Crystal, Space group, Functional, Remark, Result, measured
ordered Cd0.25Zn0.75S, P-43m, HSE06, -, calculated minimum vertical gap between the valence and conduction bands 2.88 eV; calculated E_gap with SO coupling 2.85 eV; ρ_calc 4.27 g/cc; energy relative to the most stable decomposition products 16 meV atom⁻¹, "Cd0.25Zn0.75S (alloy, P63mc): band gap 3.2 eV (film, optical absorption)"
ErCuW2O8, P2/c, HSE06, 4f levels left out, calculated minimum vertical gap between the valence and conduction bands 2.26 eV, -
CsHgScTe3, Cmcm, r²SCAN, -, calculated minimum vertical gap between the valence and conduction bands 1.08 eV, -
Zn2TaN3, Pmc21, HSE06, -, calculated minimum vertical gap between the valence and conduction bands 2.16 eV; calculated E_gap with SO coupling 1.90 eV, "Zn2TaN3 (alloy, P63mc): band gap 2.4 eV (film, UV-Vis absorption)"
hafnium disulfide (HfS2), Fd-3m, r²SCAN, -, calculated minimum vertical gap between the valence and conduction bands 0.95 eV, -
CaHf(BO3)2, R-3, HSE06, -, calculated minimum vertical gap between the valence and conduction bands 6.97 eV; calculated E_gap with SO coupling 6.96 eV; ρ_calc 4.93 g/cc; energy relative to the most stable decomposition products -2 meV atom⁻¹, -
Zn3BeSe4, P-43m, HSE06, -, calculated minimum vertical gap between the valence and conduction bands 2.93 eV; calculated E_gap with SO coupling 2.79 eV; ρ_calc 5.03 g/cc; energy relative to the most stable decomposition products 21 meV atom⁻¹, -
Ca2ZnP2, Cmc21, HSE06, -, calculated minimum vertical gap between the valence and conduction bands 2.01 eV, -
SrNb8O14, Pbam, HSE06, -, calculated minimum vertical gap between the valence and conduction bands 0.92 eV, -
NaCuTe, P63/mmc, HSE06, -, calculated minimum vertical gap between the valence and conduction bands 1.69 eV; calculated E_gap with SO coupling 1.51 eV, -
Mg6TiO8, Fm-3m, HSE06, -, calculated minimum vertical gap between the valence and conduction bands 5.52 eV, -
ZnW2O6, Pmn21, r²SCAN+U, -, calculated minimum vertical gap between the valence and conduction bands 0.89 eV, -
Ag2MgIn2S5, C2221, HSE06, -, calculated minimum vertical gap between the valence and conduction bands 1.91 eV, -
ordered Mg0.8Cd0.2S, P3m1, HSE06, -, calculated minimum vertical gap between the valence and conduction bands 3.25 eV, -
monoclinic strontium iron tungstate, -, HSE06, -, calculated minimum vertical gap between the valence and conduction bands 2.12 eV; ρ_calc 6.73 g/cc; energy relative to the most stable decomposition products -27 meV atom⁻¹, -
MgHg2S3, Imm2, HSE06, -, calculated minimum vertical gap between the valence and conduction bands 1.54 eV; calculated E_gap with SO coupling 1.53 eV, -
Ga5P3Te3, Pc, HSE06, -, calculated minimum vertical gap between the valence and conduction bands 0.79 eV, -
Gd3RuO7, Cmcm, HSE06, -, calculated minimum vertical gap between the valence and conduction bands 2.42 eV, -
calcium lanthanum sulfide (CaLa2S4), I-42d, HSE06, -, calculated minimum vertical gap between the valence and conduction bands 3.06 eV; calculated E_gap with SO coupling 3.00 eV, "CaLa2S4 (Th3P4 type, I-43d): band gap 2.7 eV (powder)"
Ag2HgGeTe4, I-42m, HSE06, -, calculated minimum vertical gap between the valence and conduction bands 0.23 eV, -
SrAs2O6, P63/mcm, HSE06, -, calculated minimum vertical gap between the valence and conduction bands 5.83 eV, -
Sr3(BO3)As, P63/mmc, HSE06, -, calculated minimum vertical gap between the valence and conduction bands 2.96 eV, -
Cs3Ca2I2Cl5, I4/mmm, HSE06, -, calculated minimum vertical gap between the valence and conduction bands 5.51 eV; calculated E_gap with SO coupling 5.17 eV, -
CsKPb2Cl6, Amm2, HSE06, -, calculated minimum vertical gap between the valence and conduction bands 3.19 eV, -